DFT results

compound & symmetry & case & measured & theory & remark & result \\
\hline
F2 Mn1 S6 & C2/m & (010) in-plane biaxial strain of -3.6% & - & rev-vdW-DF2 & - & max. atomic spin moment m$_s$ 4.425 μB; energy difference ΔE with respect to the unstrained lattice 14.62 meV per atom; avg. in-plane stress (+ = tension) -3.443 GPa \\
Cl8 Cu2 K2 Pd1 & C2/m & - & - & PBEsol & - & max. atomic spin moment m$_s$ 0.473 μB \\
Tl4MoS4 & P-43m & - & - & HSEsol & doubtful & max. atomic spin moment m$_s$ 1.440 μB \\
Ba1 Fe1 O8 S2 & P$\bar{3}$m1 & under uniaxial strain of -0.75% in the [0001] direction & - & PBEsol & - & max. atomic spin moment m$_s$ 3.491 μB; energy difference ΔE with respect to the unstrained lattice 0.146 meV per atom; uniaxial tensile stress (negative in compression) -0.438 GPa \\
N2 P1 U2 & I4/mmm & - & N2 P1 U2 (P-3m1): ordered moment 1.7 μB (for U, 4 K, neutron diffraction) & PBEsol & doubtful: differences from other cells or methods may come from unequal k-meshes, smearings or other settings & max. atomic spin moment m$_s$ 1.062 μB \\
Cu2 H3 O10 Rb1 S2 & C2/m & fixed KH$_3$Cu$_2$S$_2$O$_{10}$ cell & - & LDA+U & - & max. atomic spin moment m$_s$ 0.683 μB \\
CrB-type manganese monoboride & - & (010) in-plane biaxial strain of -1.6% & - & LDA & doubtful: the pseudopotential, basis or grid may have caused an error & max. atomic spin moment m$_s$ 1.806 μB \\
Co1 Pd3 Ti8 & P4/mmm & +3% equibiaxial strain in (110), other strain components zero & - & PBEsol & doubtful & max. atomic spin moment m$_s$ 0.674 μB \\
chromium(III) oxide (Cr$_2$O$_3$) & Immm & 120° spiral magnetic order & Cr2O3 (R-3c): ordered moment 2.48 μB (for Cr, spherical neutron polarimetry) & PBEsol & - & max. atomic spin moment m$_s$ 2.261 μB; relative energy (ferromagnetic start = 0) -65.29 meV per Cr atom \\
Ge1 Mn1 O8 Sb2 & Cmmm & - & - & HSE06 & not the ground state & max. atomic spin moment m$_s$ 4.381 μB \\
Ag2 Mn2 Ni1 O6 & R$\bar{3}$ & - & - & PBEsol+SOC & not the ground state & max. atomic spin moment m$_s$ 2.761 μB; maximum on-site orbital magnetic moment (absolute value) 0.132 μB \\
Br6 Cs2 K1 Mo1 & Fm$\bar{3}$m & - & - & optPBE-vdW & - & max. atomic spin moment m$_s$ 2.450 μB; isotropic Poisson ratio (VRH) 0.290; longitudinal acoustic velocity (polycrystalline average) 2.746 km/s; polycrystalline transverse sound velocity 1.492 km/s; Debye temperature derived from elastic moduli 147.9 K \\
Fe1 O6 Sr2 Ta1 & P4/mmm & (001) in-plane biaxial strain of +3% & - & HSE06 & - & max. atomic spin moment m$_s$ 4.254 μB \\
Er1 Ga4 Ti2 & I4/mmm & (001) in-plane biaxial strain of +0.5% & - & PBEsol & - & max. atomic spin moment m$_s$ 2.540 μB \\
layered LiCrO2 & R-3m & +1.6% uniaxial strain along [0001], other dimensions held & unstrained LiCrO2 (R-3m): ordered moment 2.68 μB (for Cr, neutron diffraction) & HSE03 & not the ground state & max. atomic spin moment m$_s$ 2.870 μB \\
Ca1 Cl4 I2 Rb1 V1 & C2 & magnetic ordering: ferromagnetic & - & HSE06 & - & max. atomic spin moment m$_s$ 1.906 μB \\